Simulation summary

| Formula | Symmetry | Case | Functional | Remark | Result | expt. |
|---|---|---|---|---|---|---|
| TiMo2Co | Imm2 | - | EAM (force field) | - | wavenumber of the lowest-lying optical phonon at the Brillouin zone centre (negative if imaginary) 110.9 cm^-1 | - |
| ReB2-type RuB2 | - | - | PET-OMAD-S (machine-learned potential) | - | wavenumber of the lowest-lying optical phonon at the Brillouin zone centre (negative if imaginary) 182.9 cm^-1 | - |
| Ta2NbAsP2 | Amm2 | - | MACE-MPA-0 (machine-learned potential) | - | wavenumber of the lowest-lying optical phonon at the Brillouin zone centre (negative if imaginary) 88.16 cm^-1 | - |
| Nb6WPt | I4/mmm | - | MACE-MPA-0 (machine-learned potential) | - | wavenumber of the lowest-lying optical phonon at the Brillouin zone centre (negative if imaginary) 100.5 cm^-1 | - |
| Nb2AgC | P63/mmc | - | PET-OMat-S (machine-learned potential) | - | wavenumber of the lowest-lying optical phonon at the Brillouin zone centre (negative if imaginary) 44.27 cm^-1 | - |
| TiMo3Ru4 | P-6m2 | - | MACE-MPA-0 (machine-learned potential) | - | wavenumber of the lowest-lying optical phonon at the Brillouin zone centre (negative if imaginary) 31.74 cm^-1 | - |
| W3Rh5 | Amm2 | at 4.5 GPa | PET-OMat-S (machine-learned potential) | - | wavenumber of the lowest-lying optical phonon at the Brillouin zone centre (negative if imaginary) 98.14 cm^-1 | - |
| CdZn2Se3 | P3m1 | at 3 GPa | HISS | - | wavenumber of the lowest-lying optical phonon at the Brillouin zone centre (negative if imaginary) 37.35 cm^-1 | - |
| In4NPAs2 | P-42m | - | HSE | - | wavenumber of the lowest-lying optical phonon at the Brillouin zone centre (negative if imaginary) 64.85 cm^-1 | - |
| KYS2 | P-3m1 | on the lattice of KBiS2 | GGA-PBEsol | - | wavenumber of the lowest-lying optical phonon at the Brillouin zone centre (negative if imaginary) 69.47 cm^-1; direction-averaged optical dielectric constant 4.803; static refractive index n(0) averaged over directions 2.192; n_e − n_o -0.289 | - |
| HfW2O8 | P-3m1 | +1.6% biaxial strain in the (0001) plane | optB88-vdW | doubtful: it relaxed to a cell whose proportions differ from the given one's by over 8% | wavenumber of the lowest-lying optical phonon at the Brillouin zone centre (negative if imaginary) 61.28 cm^-1 | - |
| MgCu2SiSeTe3 | Cm | +2.25% biaxial strain in the (001) plane | HSE | - | wavenumber of the lowest-lying optical phonon at the Brillouin zone centre (negative if imaginary) 52.91 cm^-1 | - |
| K3MgZnBiO6 | C2 | - | PET-OMat-S (machine-learned potential) | - | wavenumber of the lowest-lying optical phonon at the Brillouin zone centre (negative if imaginary) 97.39 cm^-1 | - |
| TaW4Mo | Cmm2 | - | GGA-PBEsol | - | wavenumber of the lowest-lying optical phonon at the Brillouin zone centre (negative if imaginary) 64.01 cm^-1; λ_ep 0.247; electronic MFP λ_e (T = 300 K) 17.95 nm | - |
| ZnAs | Pbca | at 8 GPa | GGA-PBEsol | - | wavenumber of the lowest-lying optical phonon at the Brillouin zone centre (negative if imaginary) 43.86 cm^-1; average lattice thermal conductivity at 300 K 3.317 W/(m·K); orientation-averaged phonon thermal conductivity at 300 K for isotopically pure material 3.334 W/(m·K) | ZnAs (Pbca) at ambient pressure: thermal conductivity 2 W/(m K) (295 K, total conductivity measured at 2-400 K) |
| SrCrF6 | R-3m | - | r²SCAN | doubtful: the run may have ended in a false, metastable or unconverged electronic or spin state | wavenumber of the lowest-lying optical phonon at the Brillouin zone centre (negative if imaginary) -706.7 cm^-1 | - |